First-principles data

We ran DFT (PBEsol) on wurtzite InN (space group P63mc) and found that its average volume per atom is 15.9 Å^3/atom. Measurements on it find a volume of 15.39 Å³/atom (diffraction). When ordered W0.5Mo0.5O3 (space group P2_1, #4) is calculated with DFT-LDA (remark: doubtful), the effective mass of electrons is 0.43 m_e.